NiPdPt2Si4 (space group Pm) / PET-OMat-S (machine-learned potential) / lowest zone-center optical phonon frequency (negative if imaginary): 52.38 cm-1
CoAl3 (space group Pm-3m) / GGA-PBE (remark: without LO-TO splitting) / highest-frequency Γ mode without LO–TO splitting: 406 cm-1
CaGa2P2 (space group P63/mmc) / DFT-LDA / lowest zone-center optical phonon frequency (negative if imaginary): 55.54 cm-1
ordered W0.5Mo0.5SeTe (space group P-6m2), under biaxial strain of +1% in the (0001) plane / rVV10 (remark: doubtful) / harmonic mean of the directional hole effective masses: 0.977 mₑ
YInSc2Al2N6 (space group C2) / GW (G0W0@PBE) / calculated energy band gap: 2.7 eV
CNb (space group P63/mmc) / RPBE / DOS near E_F (about ±0.2 eV): 0.221 states/eV per atom
Mg2Zn2S3Se (space group P3m1) / PET-OMat-S (machine-learned potential) / cell volume per atom: 23 Å³/atom
ordered PdGe0.25Si0.75 (space group Pm) / GGA-PBE / cell volume per atom: 15 Å³/atom
K2PtC2 (space group P-3m1), -1% biaxial strain in the (0001) plane / GGA-PBEsol / strain energy per atom: 0.998 meV per atom / average in-plane stress (σ_xx + σ_yy)/2 (tensile > 0): -0.615 GPa
Ag3Cu3SnSb (space group Pmm2), +2% biaxial strain in the (001) plane / GGA-PBEsol / cell volume per atom: 17 Å³/atom
AgCu4NiSn2 (space group Amm2), +0.5% biaxial strain in the (100) plane / GGA-PBEsol / longest Ni–X distance (X = first-shell neighbor): 2.888 Å / out-of-plane strain normal to (100): -0.518 %
Mo6SnS8 (space group R-3), -1.6% uniaxial strain along [0001] / GFN1-xTB (tight binding) / cell volume per atom: 19 Å³/atom [experimental value: unstrained Mo6SnS8 (R-3): volume = 18.43 Å³/atom (diffraction)]
InGa3N4 (space group P-6m2), on the lattice of InAl3N4 / HSE06@PBE / calculated direct band gap: 2.424 eV [experimental value: InGa3N4 (alloy, P63mc): band gap = 2.55 eV (film, 105 nm, 295 K, optical transmission)]
Se4SnV (space group P-3m1) / DFT-LDA / net magnetization: 0.2 Bohr magnetons per atom
Al3AsSb2 (space group Cm) / GGA-PBEsol / formation enthalpy: -0.2 eV atom⁻¹
ordered In0.5Ga0.5N (space group P-4m2), under biaxial strain of -3% in the (001) plane / GW (G0W0@PBE) / calculated direct band gap: 0.713 eV [experimental value: In0.5Ga0.5N (alloy, wurtzite, P63mc): band gap = 1.75 eV (film, 295 K, optical absorption)]